We ran r2SCAN on La2VPt3Si4 [P-4m2] and found that its lattice parameter a is 4.264 angstrom and its lattice constant c is 10.13 angstrom.
When a (10$\bar{1}$0)-oriented surface of Ti$_6$BP$_2$ [P$\bar{6}$2m] (22.6-Å-thick slab) is calculated with r²SCAN-L, the vacuum work function is 3.8 eV.
When a (010)-oriented surface of Sb$_2$Se$_3$ [P2$_1$/m] (4.0-Å-thick slab) is calculated with SOGGA, the VBM depth below vacuum is 5.3 eV. When Sb2Se3 (orthorhombic, Pbnm setting, Pnma) is measured, the ionisation energy is 5.13 eV ((100) face, XPS valence band edge and secondary electron cut-off).
When Mg2NiSi [P63/mmc] is calculated with PBEsol, the average volume per atom is 15 Å³ per atom.
We ran SG4 on Cl incorporated on the Se sublattice (site 1 of 4) in 4H(a)-TaSe$_2$ (1/24 substitution) and found that its electronic DOS in a window of about ±0.4 eV centered on the Fermi energy is 0.644 states/eV per atom.
When a (010)-oriented surface of ScGa$_2$N$_3$ [Cmc2$_1$] (8.6-Å-thick slab) is calculated with r2SCAN, the surface energy per unit area is 1.7 J m-2.
We ran HSE06 on a (100)-oriented surface of Sr$_4$PbSe$_5$ [I4/m] (9.8-Å-thick slab) and found that its computed band gap is 2.6 eV.
We ran LDA on Bi$_5$S$_7$ [C2/m] and found that its electronic DOS in a window of about ±0.4 eV centered on the Fermi energy is 0.298 states/eV per atom.
We ran HISS+SOC on a (110)-oriented surface of MgYNiCu [F$\bar{4}$3m] (9.2-Å-thick slab) and found that its computed band gap is 0.0 eV.
When Sb substituting for Bi (site 2 of 2) in BiTaO4 [P-1] (1 in 4) is calculated with HSE06, the energy of substitution is 0.2 eV.
When a neutral O interstitial in tetragonal SrTiO$_3$ [I4/mcm] (40-site supercell) is calculated with PBEsol, the computed maximum gap around the Fermi energy is 1.952 eV and the computed energy separation between the highest filled and lowest empty states is 1.952 eV. As measured, undoped SrTiO3 (perovskite, I4/mcm) has a band gap of 3.22 eV (single crystal, 8 K, photoluminescence).
We ran r2SCAN on Cd incorporated on the Sn sublattice in SnSb$_2$Te$_4$ [R$\bar{3}$m] (1/4 substitution) (remark: doubtful: it includes the strain energy of another functional's geometry) and found that its energy of substitution is -0.2 eV.